DFT results

Zn3FeCr8Se16 in R3m, rhombohedral | r²SCAN | on-site magnetic moment m_Fe: -3.32 μ_B
LiCrGe2O6 in C2/c | r2SCAN+U | on-site magnetic moment m_Cr: 2.39 μ_B; vs expt.: LiCrGe2O6 (monoclinic pyroxene, low-temperature, P21/c): ordered moment 2.33 μB (powder, for Cr, neutron diffraction)